At the DFT (LDA) level, tetragonal Cs₂SnBr₄I₂ (space group I4/mmm, #139) shows a calculated bandgap energy of 0.8 eV. In experiments on Cs2SnBr4I2 (alloy, Fm-3m), the optical gap is 1.63 eV (film, UV-vis-NIR absorption edge).
According to BEEF-vdW, cubic Co₆BSn₂ (space group Fm3̄m, #225) has a calculated bandgap energy of 0.0 eV.
According to DFT-r2SCAN, trigonal LiMnIrO₆ (space group P312, #149) (remark: doubtful) has a calculated bandgap energy of 0.0 eV.
At the DFT-HSE06 level, the (112̄0) rhombohedral CoPt₂Cu surface (space group R3m, #160) (6.7 Å slab) shows a calculated bandgap energy of 0.0 eV.
At the DFT-HSE06 level, the (101̄1) rhombohedral Ni₆Zn₈Ga surface (space group R3̄, #148) (11.1 Å slab) shows a calculated bandgap energy of 0.0 eV.
At the DFT-HSE06 level, tetragonal LiSr₂RuO₆ (space group I4/m, #87) shows a calculated bandgap energy of 0.0 eV.
According to rVV10, rhombohedral ordered Zr₀.₇₅Ti₀.₂₅Se₂ (space group R3̄m, #166) has a calculated bandgap energy of 0.0 eV.
According to DFT-HSE06, tetragonal BaSrBi (space group P4/nmm, #129) has a calculated bandgap energy of 0.0 eV.
At the optB88-vdW level, the (110) surface of PdTl2Cl6 (space group Fm-3m) (13.7 Å film) shows a calculated bandgap energy of 0.9 eV.
At the DFT-HSE06 level, the (112̄0) rhombohedral YNi₄ZnSn₂ surface (space group R3̄m, #166) (6.3 Å slab) shows a calculated bandgap energy of 0.0 eV.
At the DFT-PBEsol level, the (100) tetragonal LaCoPO surface (space group P4/nmm, #129) (5.8 Å slab) shows a calculated bandgap energy of 0.0 eV. Experiment gives bulk LaCoPO (P4/nmm) a band gap of 0 eV (metallic, no gap).
According to SOGGA, η-AuSn4 (space group Ccce) has a calculated bandgap energy of 0.0 eV.
According to PBE0, monoclinic AgCuAlGaSe₂Te₂ (space group C2, #5) has a calculated bandgap energy of 2.2 eV.
According to HISS+SOC, the (010) monoclinic ordered Ga₀.₆Al₀.₄As₀.₆Sb₀.₄ surface (space group Cm, #8) (4.1 Å slab) has a calculated bandgap energy of 2.3 eV.
According to DFT-HSE06, monoclinic ordered CuGaTe₀.₅S₁.₅ (space group C2, #5) has a calculated bandgap energy of 1.8 eV.
At the DFT-HSE06 level, orthorhombic Mn₃Fe₂Co (space group Cmm2, #35) shows a calculated bandgap energy of 0.0 eV.